Relaxed structures from a DFT study of Pb on Al's site in MgAl2O4 (Fd-3m)

They can include metastable forms and reference structures, such as a clean host or a free molecule. Learned potentials proposed many of the starting structures, and made any amorphous part.

A periodic cell (Al51Mg26O104Pb, charge -2, atomic moments summing to 0.5 μB), relaxed in r2SCAN:
182
Lattice="12.1271 4.0424 0 4.0424 0 12.1271 0 -12.1271 4.0424" pbc="T T T"
Mg 9.05 1.026 1.033
O 4.18 -0.03 1.748
O 9.977 -2.131 1.919
O 1.925 -2.083 1.95
Al 8.082 -2.018 2.027
Al 6.057 -0.008 1.999
O 12.234 0.171 1.964
O 3.945 -4.134 2.145
Al 2.033 -4.001 2.051
O 6.188 -1.917 2.137
O 7.96 -0.108 2.144
O 10.181 2.123 2.143
Al 12.127 2.052 2.066
Mg 11.09 -0.98 3.01
Mg 7.086 -5.036 3.053
Mg 3.058 -0.882 3.073
O 6.183 -8.204 3.946
O 11.978 -5.964 3.872
O 3.93 -5.943 3.941
O 10.184 -4.155 3.874
O 2.136 -4.142 3.94
O 7.966 -1.906 3.937
O 6.15 -0.103 3.932
O 4.171 -10.348 4.022
Al 8.085 -8.093 4.048
O 1.808 -7.963 4.034
Al 2.003 -6.065 4.02
Al 10.096 -6.071 4.019
Al 12.075 -4.02 3.963
Al 6.051 -2.005 4.047
Al 10.05 2 4.045
O 11.942 2.099 3.964
O 9.996 -7.99 4.144
O 8.197 -6.187 4.143
Al 4.042 -4.033 4.061
O 12.211 -2.088 4.107
Al 8.049 0.001 4.059
O 5.951 -3.919 4.151
O 4.143 -2.118 4.151
O 1.738 -0.023 4.192
O 9.96 0.1 4.154
O 8.159 1.9 4.174
Mg 0.894 -11.234 4.939
Mg 9.136 -3.005 5.019
Mg 13.143 1.025 5.046
Mg 4.998 1.088 5.015
Mg 5.027 -7.092 5.07
O 3.767 -8.422 5.72
O 12.137 -3.919 5.827
Al 3.916 -10.258 5.921
O 5.914 -10.231 5.939
Al 1.911 -8.195 5.941
O 8.188 -7.975 5.949
O 1.898 -6.21 5.918
O 10.011 -6.18 5.931
O 5.954 -2.118 5.941
O 1.97 -10.12 6.009
O 4.162 -3.932 5.959
Al 12.134 -2.019 6.025
O 8.186 0.102 5.968
O 9.981 1.891 5.962
Al 10.08 -8.093 6.071
Al 8.103 -6.045 6.058
O 8.023 -4.136 6.094
Al 6.095 -4.027 6.059
Al 4.043 -2.021 6.064
Al 10.107 0 6.064
Al 14.117 4.027 6.067
O 11.961 -8.211 6.203
O 6.19 -5.939 6.204
O 2.131 -1.925 6.186
O 10.231 -1.89 6.165
O 3.923 -0.111 6.168
O 12.027 -0.102 6.159
Mg 7.047 -9.074 7.106
Mg 3.087 -5.131 7.112
Mg 11.174 -5.063 7.057
Mg 7.07 -1.025 7.08
O 3.667 -10.605 7.714
O 1.676 -8.422 7.798
O 8.106 -5.837 7.944
O 6.347 -4.02 7.934
Al 1.876 -10.257 7.965
O 10.137 -8.229 7.998
Al 8.191 -3.983 8.019
O 3.942 -1.925 7.976
O 12.053 -1.9 7.953
O 10.252 -0.1 7.973
Pb 4.04 -8.086 8.086
Al 12.021 -8.144 8.15
Al 10.163 -2 8.082
Al 4.044 -0.01 8.067
Al 12.164 -0.001 8.068
Al 14.161 2.005 8.08
O 12.106 -6.291 8.226
Al 6.209 -5.913 8.203
O 10.075 -3.899 8.171
O 8.271 -2.099 8.163
O 5.949 0.099 8.187
O 14.062 0.103 8.196
O 12.246 1.905 8.19
O 6.406 -7.748 8.37
O 4.418 -5.566 8.455
Mg 9.04 -7.065 9.112
Mg 5.029 -3.16 9.055
Mg 13.166 -3.053 9.064
Mg 9.122 0.98 9.116
O 14.022 -6.188 9.965
O 8.251 -3.917 9.966
O 10.032 -2.123 9.983
O 4.14 0.091 9.982
O 12.253 0.108 9.984
O 14.025 1.917 9.99
Al 8.078 -10.107 10.145
O 12.19 -7.992 10.075
Al 12.109 -6.082 10.112
Al 10.132 -4.035 10.097
Al 8.086 -2.052 10.061
Al 6.052 -0.042 10.076
Al 14.156 0.008 10.128
Al 12.13 2.017 10.1
Al 6.174 -7.974 10.229
O 6.115 -6.05 10.16
Al 4.17 -5.911 10.249
O 10.201 -5.947 10.238
O 12.025 -4.153 10.22
O 6.16 -1.959 10.178
O 14.299 -1.896 10.231
O 7.978 -0.171 10.163
O 10.236 2.13 10.208
O 6.187 -9.96 10.251
O 8.075 -8.208 10.342
O 3.906 -4.011 10.379
O 4.319 -7.746 10.453
Mg 3.058 -9.078 11.099
Mg 11.162 -1.026 11.094
Mg 15.153 3.009 11.1
Mg 11.077 -9.123 11.15
Mg 7.191 -4.936 11.23
O 14.261 -8.208 12.018
O 12.014 -5.941 12.027
O 10.216 -4.138 12.025
O 7.984 -1.973 11.959
O 6.173 -0.157 11.962
Al 8.123 -0.081 12.04
O 12.015 2.133 12.012
Al 6.082 -10.106 12.149
O 8.002 -10.04 12.062
O 6.278 -8.207 12.136
O 3.915 -5.821 12.148
Al 12.127 -4.035 12.121
Al 6.065 -2.022 12.128
Al 14.152 -1.998 12.138
O 14.197 -0.085 12.056
Al 10.103 1.998 12.116
O 4.155 -10.227 12.229
Al 8.137 -8.107 12.207
Al 10.116 -6.056 12.15
Al 4.005 -3.962 12.214
O 14.029 -3.924 12.223
O 12.24 -2.134 12.242
O 10.058 0.085 12.198
O 10.028 -7.973 12.295
O 8.235 -6.163 12.297
O 5.955 -3.886 12.293
O 4.144 -2.07 12.295
Mg 5.056 -7.062 13.105
Mg 13.127 -7.091 13.116
Mg 9.102 -3.01 13.154
O 5.948 -10.244 14.048
O 12.224 -3.931 14.03
Al 4.031 -10.118 14.118
O 8.229 -7.973 14.101
O 10.02 -6.162 14.073
Al 14.127 -4.053 14.112
O 3.898 -8.197 14.196
Al 10.128 -8.075 14.184
Al 8.096 -6.053 14.178
O 14.235 -5.965 14.224
O 6.179 -5.927 14.248
O 12.031 -8.197 14.267
Mg 7.071 -9.108 15.192

A periodic cell (Al51Mg26O104Pb, atomic moments summing to 0.9 μB), relaxed in r2SCAN:
182
Lattice="12.1271 4.0424 0 4.0424 0 12.1271 0 -12.1271 4.0424" pbc="T T T"
Mg 9.084 1.01 1.014
O 4.153 0.043 1.843
O 1.91 -2.116 1.924
O 9.985 -2.126 1.913
O 12.232 0.137 1.934
Al 2.022 -4.025 2.033
Al 8.083 -2.017 2.019
Al 6.061 -0.009 2.015
Al 12.119 2.031 2.037
O 3.936 -4.14 2.136
O 6.179 -1.915 2.133
O 7.969 -0.105 2.135
O 10.196 2.126 2.135
Mg 7.085 -5.041 3.036
Mg 3.034 -0.995 3.039
Mg 11.105 -0.998 3.023
O 6.186 -8.205 3.938
O 11.993 -5.957 3.902
O 3.928 -5.94 3.932
O 10.191 -4.152 3.9
O 2.133 -4.147 3.94
O 7.974 -1.913 3.931
O 6.174 -0.117 3.929
O 11.984 2.116 3.944
Al 8.091 -8.09 4.042
Al 2.012 -6.062 4.028
Al 10.095 -6.067 4.027
Al 4.044 -4.032 4.042
Al 12.086 -4.029 3.99
Al 6.066 -2.022 4.042
Al 8.079 -0.008 4.048
Al 10.084 2.006 4.044
O 4.154 -10.284 4.086
O 1.846 -7.974 4.079
O 9.997 -7.979 4.147
O 12.229 -2.108 4.136
O 8.189 -6.178 4.15
O 5.955 -3.932 4.155
O 4.154 -2.123 4.152
O 1.836 0.044 4.158
O 9.984 0.102 4.155
O 8.184 1.898 4.166
Mg 0.946 -11.179 4.99
Mg 5.069 -7.058 5.015
Mg 9.11 -3.021 5.039
Mg 13.133 1.017 5.048
Mg 5.068 0.972 5.073
O 3.824 -8.304 5.858
O 8.195 -7.97 5.947
O 1.916 -6.209 5.95
O 10.002 -6.174 5.939
O 4.162 -3.925 5.949
O 12.171 -3.931 5.878
Al 3.972 -10.206 5.963
O 5.917 -10.215 5.958
Al 1.922 -8.153 5.96
O 5.956 -2.122 5.95
Al 12.122 -2.019 6.047
O 8.187 0.108 5.959
O 9.994 1.901 5.959
O 2.055 -10.071 6.098
Al 10.095 -8.088 6.063
Al 8.099 -6.055 6.061
O 7.989 -4.144 6.144
Al 6.078 -4.03 6.064
Al 4.043 -2.021 6.064
Al 10.107 0 6.064
Al 8.091 2.019 6.081
Al 14.134 4.031 6.063
O 11.989 -8.206 6.184
O 6.174 -5.955 6.207
O 2.129 -1.92 6.177
O 10.218 -1.901 6.168
O 3.923 -0.118 6.179
O 12.025 -0.108 6.168
Mg 7.111 -9.111 7.062
Mg 11.125 -5.056 7.065
Mg 3.018 -5.016 7.055
Mg 7.08 -1.017 7.079
O 3.82 -10.318 7.866
O 1.815 -8.304 7.863
Al 1.917 -10.206 8.017
O 10.178 -8.216 7.982
O 8.047 -5.889 7.969
O 6.248 -4.087 7.97
O 3.931 -1.919 7.975
O 12.028 -1.898 7.962
O 10.229 -0.102 7.972
Pb 4.043 -8.089 8.087
Al 12.073 -8.121 8.108
Al 8.139 -4.006 8.061
Al 10.128 -2.006 8.083
Al 4.041 -0.01 8.085
Al 12.134 0.008 8.078
Al 14.147 2.023 8.085
O 12.165 -6.238 8.2
Al 6.167 -5.964 8.152
O 10.034 -3.911 8.188
O 8.228 -2.116 8.183
O 5.952 0.104 8.187
O 14.039 0.117 8.198
O 12.239 1.913 8.196
O 6.273 -7.865 8.307
O 4.264 -5.858 8.303
Mg 9.086 -7.071 9.104
Mg 5.052 -3.046 9.088
Mg 13.102 -3.016 9.108
Mg 9.108 0.998 9.104
O 12.223 -7.983 10.025
O 14.038 -6.172 9.963
O 8.223 -3.92 9.986
O 10.017 -2.126 9.992
O 4.149 0.098 9.992
O 12.244 0.105 9.992
O 14.033 1.915 9.994
O 6.031 -6.099 10.071
Al 12.113 -6.072 10.108
Al 10.117 -4.039 10.106
Al 8.093 -2.03 10.09
Al 6.063 -0.017 10.095
Al 14.152 0.01 10.112
Al 12.13 2.017 10.107
O 6.169 -9.96 10.22
Al 6.165 -8.016 10.212
Al 4.113 -5.964 10.206
O 10.21 -5.953 10.23
O 12.017 -4.157 10.222
O 6.176 -1.926 10.204
O 14.296 -1.912 10.211
O 7.98 -0.136 10.193
O 10.228 2.126 10.214
O 8.042 -8.196 10.293
O 4.263 -7.865 10.315
O 3.933 -4.086 10.283
Mg 11.103 -9.106 11.13
Mg 11.129 -1.009 11.113
Mg 15.152 3.024 11.111
Mg 3.016 -9.112 11.156
Mg 7.14 -4.99 11.18
O 7.984 -10.02 12.034
O 14.257 -8.194 12.015
O 12.023 -5.949 12.019
O 10.216 -4.148 12.022
O 7.982 -1.938 11.995
O 6.175 -0.133 11.995
O 14.236 -0.101 12.022
O 12.016 2.127 12.022
Al 6.073 -10.108 12.142
O 6.241 -8.196 12.092
Al 10.117 -6.06 12.143
O 3.932 -5.884 12.085
Al 12.121 -4.037 12.127
Al 6.064 -2.021 12.128
Al 14.15 -2.01 12.135
Al 8.101 -0.044 12.084
Al 10.106 2.01 12.119
O 4.157 -10.229 12.238
Al 8.127 -8.099 12.18
Al 4.028 -3.998 12.17
O 14.027 -3.922 12.232
O 12.24 -2.127 12.232
O 10.019 0.102 12.232
O 10.021 -7.975 12.27
O 8.22 -6.17 12.268
O 5.954 -3.91 12.26
O 4.147 -2.104 12.259
Mg 5.056 -7.067 13.135
Mg 13.127 -7.086 13.134
Mg 9.103 -3.025 13.144
O 5.949 -10.232 14.043
O 12.229 -3.926 14.031
Al 4.034 -10.114 14.137
O 8.218 -7.975 14.074
O 10.011 -6.169 14.059
Al 14.132 -4.044 14.13
O 3.91 -8.194 14.223
Al 10.123 -8.083 14.167
Al 8.094 -6.056 14.16
O 14.244 -5.958 14.238
O 12.026 -8.201 14.266
O 6.178 -5.938 14.254
Mg 7.071 -9.102 15.162

A periodic cell (Al23Mg12O48Pb, charge +1), relaxed in HSE06 with forces of up to 0.26 eV/Å left:
84
Lattice="-8.0847 -4.0424 4.0424 -4.0424 4.0424 8.0847 -4.0424 8.0847 -4.0424" pbc="T T T"
Al -4 6.141 -1.938
O -5.917 6.164 -1.922
O -9.958 3.959 -0.114
O -4.156 6.197 -0.068
O -5.966 7.958 -0.114
Al -2.023 2.023 0.005
Al -8.049 4.043 -0.033
Al -6.062 6.062 -0.001
O -3.926 1.905 0.119
O -6.157 4.167 0.114
O -7.969 5.931 0.069
Mg -7.062 1.009 1.016
Mg -11.148 5.025 0.977
Mg -7.046 9.128 0.96
O -3.927 0.105 1.91
O -10.18 1.945 1.944
O -2.136 1.907 1.912
O -7.968 4.127 1.875
Al -8.123 5.986 1.939
O -6.205 5.963 1.921
O -8.246 7.923 1.947
Al -2.024 0.002 2.019
Al -4.041 2.023 2.022
Al -6.055 4.04 2.024
Al -10.029 0.039 2.097
O -5.946 2.135 2.129
O -4.153 3.941 2.13
O -10.028 6.14 2.098
O -8.168 -0.102 2.154
O -12.239 3.957 2.167
Mg -5.056 -1.009 3.02
Mg -5.001 7.041 3.006
Mg -9.06 3.061 3.065
O -8.206 -1.918 3.919
O -4.155 2.136 3.926
O -5.946 3.926 3.933
O -8.246 5.989 3.878
O -10.178 7.924 3.878
O -9.97 -0.102 3.957
Al -8.082 0.001 4.043
Al -6.058 2.02 4.036
Al -4.035 4.041 4.036
Al -10.185 5.987 4.003
Pb -8.087 8.079 4.043
O -6.193 0.102 4.127
Al -12.158 4.043 4.075
O -7.959 1.92 4.165
O -10.25 4.128 4.156
O -12.056 5.931 4.156
O -5.988 8.248 4.205
O -7.918 10.179 4.206
Mg -11.109 1.009 5.062
Mg -7.044 5.009 5.081
Mg -11.164 9.128 5.079
O -7.998 0.102 5.932
O -3.931 4.16 5.947
O -10.204 5.963 5.92
Al -6.138 -0.039 5.987
O -6.162 1.88 5.963
O -12.01 4.168 5.968
Al -8.089 2.019 6.067
Al -10.1 4.04 6.069
Al -12.125 6.064 6.062
O -7.92 8.246 6.135
O -9.997 2.135 6.179
O -8.191 3.925 6.178
O -14.047 6.163 6.208
O -5.96 6.206 6.163
O -12.239 7.959 6.16
Mg -5.079 3.077 7.046
Mg -9.105 -1.01 7.069
Mg -9.118 7.041 7.123
O -8.199 2.136 7.97
O -9.995 3.939 7.972
O -12.192 6.196 7.969
Al -10.103 2.022 8.084
Al -8.089 4.042 8.089
Al -14.062 6.144 8.124
O -10.215 0.104 8.197
O -12.007 1.905 8.199
O -6.178 4.16 8.195
O -10.211 1.907 9.989
Al -10.106 0.002 10.1
Al -12.119 2.023 10.102

A periodic cell (Al23Mg12O48Pb, net moment 1 μB), relaxed in HSE06:
84
Lattice="-8.0847 -4.0424 4.0424 -4.0424 4.0424 8.0847 -4.0424 8.0847 -4.0424" pbc="T T T"
Al -6.06 8.085 -2.016
O -5.91 6.165 -1.926
Al -3.973 6.152 -1.927
O -9.921 3.975 -0.13
O -5.977 7.96 -0.108
Al -2.013 2.024 0.004
Al -8.026 4.043 -0.049
O -7.947 5.913 0.043
Al -6.054 6.065 0
O -4.162 6.217 -0.042
O -3.918 1.904 0.118
O -6.13 4.17 0.108
Mg -7.071 1.012 1.015
Mg -11.156 4.979 0.961
Mg -7.06 9.115 0.977
O -7.944 4.11 1.844
O -8.286 7.873 1.838
O -3.924 0.103 1.913
O -2.129 1.909 1.916
Al -8.134 5.976 1.927
O -6.198 5.964 1.926
O -10.14 1.982 1.977
Al -4.032 2.022 2.021
Al -6.047 4.044 2.016
Al -10.012 0.067 2.105
O -5.935 2.134 2.126
O -4.14 3.94 2.128
O -10.051 6.105 2.066
O -8.142 -0.11 2.175
O -12.247 3.975 2.196
Mg -5.048 -1.011 3.037
Mg -5.008 7.056 3.027
Mg -9.034 3.11 3.083
O -8.289 5.861 3.828
O -10.279 7.873 3.832
O -8.199 -1.937 3.918
O -4.146 2.139 3.924
O -5.934 3.927 3.931
O -9.942 -0.109 3.975
Al -8.073 0 4.044
Al -6.051 2.02 4.039
Al -4.025 4.043 4.035
Al -10.189 5.976 3.983
Pb -8.071 8.077 4.046
O -6.204 0.111 4.112
Al -12.166 4.043 4.091
O -7.949 1.938 4.168
O -10.273 4.11 4.173
O -12.074 5.913 4.171
O -5.864 8.3 4.255
O -7.86 10.297 4.256
Mg -11.102 1.012 5.046
Mg -7.05 5.014 5.067
Mg -11.14 9.115 5.057
O -8.005 0.111 5.913
O -3.921 4.158 5.944
O -10.191 5.964 5.919
Al -6.133 -0.062 5.984
O -6.151 1.881 5.966
O -12.009 4.17 5.987
Al -8.078 2.02 6.066
Al -10.101 4.044 6.07
Al -12.117 6.065 6.064
O -12.225 7.959 6.14
Al -14.133 8.085 6.057
O -9.991 2.134 6.182
O -8.186 3.927 6.183
O -14.043 6.165 6.207
O -5.956 6.206 6.161
O -7.862 8.3 6.253
Mg -9.08 -1.011 7.069
Mg -5.054 3.068 7.063
Mg -9.09 7.056 7.109
O -8.193 2.139 7.971
O -9.989 3.94 7.977
O -12.159 6.217 7.955
Al -10.096 2.022 8.085
Al -8.082 4.043 8.092
Al -14.044 6.152 8.144
O -10.204 0.103 8.193
O -11.999 1.904 8.198
O -6.173 4.158 8.195
O -10.201 1.909 9.988
Al -12.113 2.023 10.104

A periodic cell (Al23Mg12O48Pb, charge -1), relaxed in HSE06 with forces of up to 0.21 eV/Å left:
84
Lattice="-8.0847 -4.0424 4.0424 -4.0424 4.0424 8.0847 -4.0424 8.0847 -4.0424" pbc="T T T"
Al -6.064 8.083 -2.012
O -5.912 6.167 -1.932
Al -3.954 6.161 -1.914
O -3.767 4.317 -1.711
O -9.902 3.986 -0.15
Al -8.009 4.048 -0.076
O -6.002 7.966 -0.105
Al -2.009 2.024 0.001
O -7.936 5.901 0.016
Al -6.057 6.07 -0.002
O -4.189 6.246 -0.012
O -3.918 1.9 0.114
O -6.111 4.181 0.093
Mg -11.17 4.931 0.947
Mg -7.108 1.014 1.007
Mg -7.089 9.101 0.997
O -7.924 4.089 1.793
O -8.32 7.833 1.777
O -3.931 0.103 1.911
O -2.135 1.91 1.916
Al -8.156 5.958 1.911
O -6.204 5.968 1.935
O -10.107 2.037 2.013
Al -4.035 2.021 2.017
Al -6.049 4.045 1.999
O -10.081 6.08 2.036
Al -9.992 0.111 2.123
O -5.935 2.13 2.117
O -4.139 3.941 2.121
O -8.119 -0.12 2.207
O -12.268 3.987 2.215
Mg -5.053 -1.008 3.051
Mg -9.007 3.197 3.111
Mg -5.021 7.075 3.052
O -8.35 5.682 3.767
O -10.327 7.835 3.8
O -8.2 -1.96 3.918
O -4.148 2.141 3.921
O -5.929 3.927 3.923
O -9.914 -0.119 3.997
Al -6.057 2.021 4.037
Al -4.026 4.042 4.03
Al -10.203 5.959 3.962
Al -8.065 -0.001 4.053
O -6.216 0.123 4.107
Al -12.192 4.048 4.107
Pb -8.025 8.006 4.079
O -7.949 1.96 4.171
O -10.324 4.089 4.194
O -12.098 5.903 4.18
O -7.827 10.341 4.291
Mg -11.11 1.015 5.013
Mg -11.117 9.1 5.028
Mg -7.064 5.011 5.053
O -8.01 0.123 5.903
O -3.923 4.154 5.942
O -10.182 5.968 5.913
Al -6.127 -0.076 5.99
O -6.147 1.889 5.97
O -12.024 4.181 6.005
Al -8.08 2.021 6.063
Al -10.118 4.046 6.07
Al -12.118 6.07 6.059
O -12.221 7.965 6.114
Al -14.129 8.081 6.053
O -10 2.131 6.183
O -8.194 3.928 6.189
O -14.049 6.165 6.206
O -5.962 6.21 6.156
Mg -9.067 -1.008 7.066
Mg -5.033 3.05 7.085
Mg -9.066 7.075 7.095
O -12.129 6.249 7.927
O -8.196 2.14 7.971
O -9.998 3.941 7.979
Al -10.1 2.022 8.083
Al -8.088 4.042 8.091
O -10.206 0.103 8.187
O -12.003 1.9 8.2
O -6.177 4.154 8.194
Al -14.03 6.161 8.164
O -13.821 4.319 8.352
O -10.202 1.908 9.984
Al -12.117 2.025 10.108

A periodic cell (Al23Mg12O48Pb, charge -2, net moment 1 μB), relaxed in HSE06:
84
Lattice="-8.0847 -4.0424 4.0424 -4.0424 4.0424 8.0847 -4.0424 8.0847 -4.0424" pbc="T T T"
O -5.92 6.185 -1.933
Al -3.936 6.219 -1.89
O -3.771 4.389 -1.72
O -9.831 4.036 -0.19
Al -7.971 4.047 -0.125
O -6.058 7.965 -0.075
Al -2.016 2.017 -0.007
O -7.923 5.885 -0.02
Al -6.07 6.069 -0.005
O -4.216 6.253 0.009
O -3.93 1.908 0.105
O -6.081 4.172 0.065
Mg -11.232 4.805 0.895
Mg -7.117 1.025 1.008
Mg -7.143 9.097 1.046
O -7.906 4.058 1.735
O -8.367 7.749 1.714
O -3.952 0.11 1.908
O -2.156 1.917 1.916
Al -8.203 5.918 1.879
O -6.219 5.951 1.923
Al -2.046 0.003 2.046
Al -4.048 2.026 2.016
Al -6.051 4.049 1.985
O -10.159 6.028 1.968
Al -10.02 0.13 2.108
O -10.063 2.067 2.064
O -5.941 2.135 2.116
O -4.144 3.943 2.123
O -8.137 -0.12 2.192
O -12.317 4.036 2.297
Mg -5.061 -1.015 3.063
Mg -8.99 3.289 3.137
Mg -5.1 7.082 3.09
O -8.455 5.548 3.672
O -10.418 7.747 3.76
O -8.21 -1.965 3.917
O -4.166 2.144 3.927
O -5.955 3.946 3.922
Al -10.249 5.917 3.925
O -9.935 -0.12 3.99
Al -8.09 0.005 4.037
Al -6.08 2.035 4.039
Al -4.05 4.047 4.038
Pb -8.091 8.09 4.04
O -6.245 0.13 4.084
O -7.97 1.975 4.157
Al -12.253 4.047 4.157
O -10.393 4.058 4.221
O -12.148 5.885 4.205
O -7.726 10.631 4.401
Mg -11.12 1.024 5.01
Mg -7.12 5.115 5.007
Mg -11.082 9.097 4.984
O -8.044 0.13 5.881
O -6.179 1.883 5.948
O -3.933 4.149 5.944
O -10.205 5.952 5.909
Al -6.161 -0.12 5.966
Al -8.089 2.035 6.047
O -12.063 4.171 6.047
Al -10.142 4.049 6.077
Al -12.133 6.068 6.058
O -12.203 7.965 6.07
O -10.012 2.135 6.187
O -8.206 3.946 6.173
O -14.061 6.186 6.208
O -5.959 6.211 6.168
Mg -9.038 7.082 7.028
Mg -9.064 -1.015 7.066
Mg -5.019 2.98 7.109
O -12.119 6.252 7.911
O -8.201 2.144 7.961
O -10.005 3.942 7.983
Al -10.112 2.026 8.079
Al -8.089 4.047 8.078
O -10.219 0.11 8.176
O -12.023 1.908 8.198
O -6.184 4.149 8.195
Al -14.018 6.218 8.192
O -13.851 4.388 8.356
O -10.212 1.917 9.972
Al -10.082 0.003 10.082
Al -12.135 2.017 10.112

A periodic cell (Al23Mg12O48Pb, charge -3), relaxed in HSE06 with forces of up to 0.14 eV/Å left:
84
Lattice="-8.0847 -4.0424 4.0424 -4.0424 4.0424 8.0847 -4.0424 8.0847 -4.0424" pbc="T T T"
O -5.919 6.207 -1.925
Al -3.921 6.264 -1.877
O -3.755 4.45 -1.703
Al -7.935 4.047 -0.161
O -9.779 4.076 -0.219
Al -2.006 2.009 -0.013
O -6.048 4.165 0.033
O -7.905 5.88 -0.034
Al -6.07 6.069 -0.006
O -4.236 6.261 0.03
O -6.092 7.972 -0.045
O -3.924 1.91 0.097
Mg -11.248 4.755 0.878
Mg -7.119 1.032 1.004
Mg -7.18 9.097 1.103
O -7.877 4.019 1.683
O -8.377 7.695 1.715
O -3.955 0.114 1.906
O -2.161 1.924 1.917
Al -8.217 5.876 1.871
O -6.222 5.931 1.918
O -10.187 6.008 1.937
Al -4.046 2.027 2.015
Al -6.043 4.042 1.971
Al -2.053 0.011 2.061
Al -10.02 0.15 2.108
O -10.033 2.086 2.09
O -5.932 2.13 2.115
O -4.14 3.94 2.124
O -8.133 -0.12 2.189
O -12.346 4.076 2.349
Mg -5.057 -1.022 3.067
Mg -5.158 7.083 3.127
Mg -8.974 3.34 3.152
O -8.527 5.35 3.6
O -10.437 7.688 3.743
O -8.202 -1.963 3.921
O -4.17 2.143 3.934
O -5.961 3.955 3.918
Al -10.259 5.874 3.91
O -9.931 -0.121 3.993
Al -8.088 0.005 4.035
Al -6.087 2.045 4.044
Pb -8.108 8.083 4.049
O -6.243 0.13 4.08
O -7.975 1.974 4.148
Al -4.061 4.048 4.05
Al -12.291 4.047 4.195
O -10.445 4.019 4.25
O -12.167 5.876 4.225
O -7.653 10.827 4.475
Mg -11.024 9.097 4.946
Mg -11.123 1.029 5
Mg -7.167 5.212 4.964
O -8.047 0.132 5.878
O -6.192 1.883 5.933
O -10.214 5.93 5.908
Al -6.161 -0.142 5.966
Al -8.083 2.044 6.037
O -3.929 4.139 5.951
O -12.172 7.972 6.038
Al -10.157 4.041 6.084
O -12.094 4.165 6.082
Al -12.134 6.068 6.059
O -10.012 2.129 6.193
O -8.21 3.954 6.165
O -14.056 6.206 6.21
O -5.945 6.211 6.181
Mg -8.999 7.082 6.969
Mg -9.053 -1.019 7.071
Mg -4.975 2.882 7.156
O -12.104 6.256 7.894
O -8.193 2.143 7.956
O -10.002 3.939 7.987
Al -10.111 2.025 8.078
Al -8.076 4.048 8.065
O -10.22 0.113 8.171
O -12.03 1.91 8.201
O -6.176 4.14 8.199
Al -14.008 6.262 8.206
O -13.856 4.442 8.366
O -10.211 1.922 9.963
Al -10.067 0.01 10.075
Al -12.14 2.008 10.119

A periodic cell (Al23Mg12O48Pb, charge +1), relaxed in DD-RSH-CAM with forces of up to 0.14 eV/Å left:
84
Lattice="-8.0847 -4.0424 4.0424 -4.0424 4.0424 8.0847 -4.0424 8.0847 -4.0424" pbc="T T T"
Al -4.005 6.145 -1.937
O -5.919 6.167 -1.918
O -9.959 3.954 -0.117
O -4.158 6.2 -0.073
O -5.96 7.957 -0.117
Al -2.021 2.021 0.006
Al -8.054 4.042 -0.029
Al -6.061 6.064 0
O -3.922 1.903 0.121
O -6.163 4.17 0.117
O -7.965 5.927 0.072
Mg -7.061 1.01 1.016
Mg -11.143 5.03 0.982
Mg -7.05 9.124 0.958
O -3.924 0.107 1.907
O -10.188 1.937 1.937
O -2.139 1.904 1.91
O -7.966 4.131 1.876
Al -8.118 5.982 1.936
O -6.204 5.959 1.917
Al -2.025 0.003 2.019
Al -4.04 2.021 2.021
Al -6.056 4.04 2.023
O -8.249 7.919 1.961
Al -10.025 0.036 2.099
O -5.942 2.138 2.132
O -4.156 3.935 2.135
O -10.019 6.148 2.106
O -8.171 -0.106 2.157
O -12.242 3.954 2.166
Mg -5.057 -1.009 3.02
Mg -4.998 7.045 3.009
Mg -9.065 3.054 3.06
O -8.208 -1.916 3.917
O -4.158 2.139 3.921
O -5.943 3.922 3.929
O -8.25 6.002 3.875
O -10.163 7.919 3.876
O -9.968 -0.106 3.954
Al -8.083 0 4.042
Al -6.059 2.021 4.036
Al -4.035 4.043 4.037
Al -10.189 5.982 4.007
Pb -8.081 8.087 4.042
O -6.198 0.106 4.13
Al -12.154 4.042 4.071
O -7.957 1.916 4.168
O -10.249 4.131 4.159
O -12.053 5.927 4.16
O -6.001 8.25 4.208
O -7.916 10.168 4.209
Mg -11.109 1.009 5.064
Mg -7.046 5.005 5.078
Mg -11.167 9.124 5.075
O -7.994 0.106 5.927
O -3.927 4.162 5.945
O -10.207 5.96 5.92
Al -6.139 -0.036 5.985
O -6.166 1.879 5.959
O -12.008 4.17 5.962
Al -8.089 2.021 6.066
Al -10.102 4.039 6.069
Al -12.125 6.064 6.063
O -7.916 8.25 6.124
O -9.993 2.138 6.183
O -8.196 3.923 6.182
O -14.042 6.168 6.206
O -5.957 6.205 6.168
O -12.242 7.957 6.165
Mg -5.076 3.079 7.048
Mg -9.105 -1.009 7.068
Mg -9.116 7.045 7.127
O -8.204 2.139 7.967
O -9.989 3.936 7.968
O -12.198 6.2 7.967
Al -10.104 2.021 8.085
Al -8.088 4.043 8.09
Al -14.062 6.144 8.12
O -10.218 0.107 8.201
O -12.004 1.903 8.202
O -6.18 4.162 8.197
O -10.215 1.904 9.986
Al -10.106 0.003 10.1
Al -12.119 2.022 10.104
